ScRh4Ga3 (R-3m)
functional: r2SCAN meta-GGA
formation energy per atom: -0.90 eV atom⁻¹

LuScNb2Si2 (P4mm)
functional: rSCAN
remark: doubtful: it includes the strain energy of another functional's geometry
ΔH_mix relative to ScNbSi (P4/nmm) and LuNbSi (P4/nmm): 3.021 meV per atom

Ba4PBr5 (Immm)
functional: MACE-MPA-0+D3(BJ) (machine-learned potential)
cell volume per atom: 38.6 Å³ per atom

KHS (Cmcm)
functional: DFT-LDA
calculated widest gap in the density of states around EF: 2.809 eV
calculated electronic gap between occupied and empty levels: 2.809 eV

Mg2ZnO3 (P2/m)
functional: optPBE-vdW
formation energy per atom: -2.49 eV atom⁻¹

TiO (P-62m), Sr atom occupying a Ti lattice site (Sr_{Ti}) (6-fold site), 1 out of 18
functional: HSE06 hybrid DFT
DOS near EF (about ±0.4 eV): 0.146 states/eV per atom

RhPd8 (I4/mmm)
functional: PET-OMat-S (machine-learned potential)
GH: 48.69 GPa
E_VRH: 132.5 GPa
single-crystal elastic constant C11: 242.5 GPa
single-crystal elastic constant C12: 92.37 GPa
single-crystal elastic constant C13: 140.3 GPa
single-crystal elastic constant C33: 192.6 GPa

Rh4As4TeSe3 (R3)
functional: SCAN0
calculated bandgap energy: 2.14 eV

La4Pt3Cu (Pmm2), neutral Cu self-interstitial (Cu_{i}), supercell size: 32 atoms
functional: EV93
DOS near EF (about ±0.4 eV): 0.777 states/eV per atom

Ti3MoRuCo (P4mm), neutral Ru vacancy (V_{Ru}), supercell size: 24 atoms
functional: WC
DOS near EF (about ±0.4 eV): 0.944 states/eV per atom
spin polarization near the Fermi level: -0.55 %
net μ_spin per cell: 1.095 Bohr magnetons
maximum site-projected spin moment: 0.471 Bohr magnetons

Nb2Ru2Au (P4/mbm), neutral Nb-on-Au antisite (Nb_{Au}), supercell size: 30 atoms
functional: DFT (PBEsol)
DOS near EF (about ±0.4 eV): 0.756 states/eV per atom

HfSc5Rh4In6 (Amm2)
functional: r2SCAN meta-GGA
remark: doubtful
ΔH_mix relative to Hf3Rh2In3 (P-62m) and Sc3Rh2In3 (P-62m): -2.466 meV per atom

MgPd5Te (P4/mmm), neutral Te vacancy (V_{Te}), supercell size: 28 atoms
functional: r2SCAN meta-GGA
mean radial displacement of the defect's first coordination shell (positive outward): -0.101 Å
maximum displacement of a host atom from its unrelaxed position: 0.106 Å

Ba3Pd7In2 (C2/m), (100) surface plane, d_slab = 4.7 Å
functional: HSE06 hybrid DFT
calculated bandgap energy: 0.00 eV

Ti2WCu (P4/mmm), (110) surface, 8.9 Å film
functional: HSE06 hybrid DFT
calculated bandgap energy: 0.00 eV

La6PtZn5 (Cmmm), (010) surface plane, d_slab = 7.8 Å
functional: r2SCAN meta-GGA
mean nearest-neighbour (NN) spacing: 3.145 Å
vertical distance between the film's topmost and bottommost nuclei: 5.611 Å
minimum nearest-neighbour distance: 3.116 Å

Y3NiIn2Ga3 (P31m)
functional: r2SCAN+SOC
DOS near EF (about ±0.4 eV): 0.368 states/eV per atom

SnGeTeS3 (P1)
functional: DFT (PBEsol)
average distance d_avg from Te to the 2 nearest atoms: 2.653 Å

Sn3Si6C (Imm2)
functional: r2SCAN+D3(BJ)
cell volume per atom: 21.5 Å³ per atom

MgCoNi2C (P4/mmm), neutral C vacancy (V_{C}), 30-atom cell, μi = μi(pure element)
functional: MACE-MPA-0 (machine-learned potential)
formation energy E_f: 0.19 eV

Sc10Ge3Te3 (P31m), Al atom occupying a Ge lattice site (Al_{Ge}), 1 out of 9
functional: HSE06 hybrid DFT
DOS near EF (about ±0.4 eV): 0.593 states/eV per atom

Mg2Zr2Zn, slab model of the (001) surface, around 10 Å in thickness, indices relative to the ordered structure's axes, outermost Mg exchanged for Cd
functional: HISS+SOC
DOS near EF (about ±0.2 eV): 0.479 states/eV per atom

SrCaSn (Pnma)
functional: DFT (PBEsol)
cell volume per atom: 33.8 Å³ per atom
expt.: volume = 35.12 Å³/atom (diffraction)

K2Mo3As3 (P-6m2), neutral As-on-Mo antisite (As_{Mo}) (site 1 of 2), supercell size: 32 atoms
functional: DFT-LDA
DOS near EF (about ±0.4 eV): 0.521 states/eV per atom

Sc2Rh5B2Ge (P4/mbm), As substituting for Ge, 1 in 4
functional: HSEsol
DOS near EF (about ±0.4 eV): 0.177 states/eV per atom

Zn2SnGeP4 (I-4)
functional: PET-OMAD-S (machine-learned potential)
formation energy per atom: -0.19 eV atom⁻¹

Ti4Ir3 (P-1), (001) surface plane, d_slab = 11.7 Å
functional: MACE-MPA-0 (machine-learned potential)
remark: doubtful
surface energy σ: 1.94 J/m²

L21 Ni2CuSb, neutral Cu-on-Ni antisite (Cu_{Ni}), 32-atom cell, μi = μi(pure element)
functional: HSE06 hybrid DFT
remark: doubtful: it includes the strain energy of another functional's geometry
formation energy E_f: 0.51 eV

ScMnGe (P-62m), (10-10) surface plane, d_slab = 5.6 Å
functional: r2SCAN meta-GGA
remark: doubtful
workfunction: 3.42 eV

ReFeP, (010) film, about 8 Å thick, with Cr for the outermost Fe
functional: HSE06 hybrid DFT
calculated bandgap energy: 0.00 eV

HgZn5S6 (P3m1), neutral Zn vacancy (site 3 of 5), 36-atom cell, from the pure elements
functional: r2SCAN+SOC
formation energy E_f: 4.47 eV

In6P2As3Sb (P-4m2), neutral In vacancy (V_{In}) (site 2 of 3), supercell size: 24 atoms
functional: DFT (PBEsol)
calculated electronic gap between occupied and empty levels: 0.000 eV